First-principles data

| formula | symmetry | case | method | remark | volume [Å³/atom] | experimental value |
|---|---|---|---|---|---|---|
| SrFeO2 | P4/mmm | spins ferromagnetic | GGA-PBE | doubtful | 13.5 | SrFeO2 (P4/mmm): volume 13.84 Å³/atom (diffraction) |
| Ga2Al2NAs3 | Cm | - | PET-OMat-S (machine-learned potential) | - | 20.1 | - |
| Ba2ZnMoO6 | Fm-3m | -0.75% biaxial strain in the (001) plane | MACE-MPA-0 (machine-learned potential) | - | 13.9 | - |
| MoPt | P-6m2, No. 187 | -1% (0001) biaxial strain | MEAM (force field) | - | 14.8 | - |
| w-BN | P63mc | +2% biaxial strain in the (0001) plane | r²SCAN | - | 6.1 | unstrained BN (F-43m): volume 5.91 Å³/atom (diffraction) |
| Ni2Ge | P63/mmc, No. 194 | uniaxial strain ε = +3% along [0001] | PET-OMAD-S (machine-learned potential) | - | 11.6 | - |
| RuRh | C2/m, No. 12 | - | MACE-MPA-0 (machine-learned potential) | - | 14.1 | - |
| cubic SrNbO3 | - | -2.25% (001) biaxial strain | GGA-PBEsol | - | 12.6 | unstrained SrNbO3 (Pnma): volume 13.07 Å³/atom (diffraction) |
| SrSnTi2O6 | P4/mmm | at 4 GPa | GGA-PBE | - | 12.1 | - |
| rock salt BaS | - | - | WC | - | 32.0 | volume 32.58 Å³/atom (diffraction) |
| Ca4GeBr4 | P-43m | - | GGA-PBE | - | 36.1 | - |
| ordered Si0.5Ge0.5 | P3m1, No. 156 | - | GGA-PBE | - | 21.9 | - |
| BiNbSe4 | Cmmm, No. 65 | - | GGA-PBEsol | - | 27.5 | - |
| NaTl-type LiZn | Fd-3m | - | DFT-LDA | - | 13.0 | volume 15.14 Å³/atom (diffraction) |
| Cr2OSeBr2 | Pmm2, No. 25 | - | rev-vdW-DF2 | - | 20.6 | - |
| 1T-HfSe2 | P-3m1, No. 164 | -3% (0001) biaxial strain | PBE+D3(BJ) | - | 23.0 | - |